Calculated properties

When Cs2MnCl5Br [I4mm] is calculated with r2SCAN+rVV10, the mean atomic volume is 29.2 Å3/atom. When GeSi2 [Imma] (at 2 GPa) is calculated with GGA-PBEsol, the mean atomic volume is 20.4 Å3/atom. We ran DFT-LDA on NaAlSe2 [I-42d] (remark: doubtful: it includes the strain energy of another functional's geometry) and found that its formation energy per atom is -1.01 eV per atom. We ran HSE on Sc2TaTi3Fe6 [I4mm] and found that its formation energy per atom is 0.11 eV per atom. We ran GGA-PBEsol on Sc3Pd2Mg [P4/mmm] and found that its formation energy per atom is -0.61 eV per atom. We ran PET-MAD-S 1.6 (machine-learned potential) on LaGa2 [I41/amd] and found that its mean atomic volume is 23.6 Å3/atom. Experiment gives LaGa2 (P6/mmm) a volume of 23.79 Å³/atom (diffraction). When Ba2CuZn [R3m] is calculated with HSE06+D3(BJ), the mean atomic volume is 35.4 Å3/atom. We ran PBEsol+D3 on Ag3SF [R3] and found that its formation energy per atom is -0.44 eV per atom.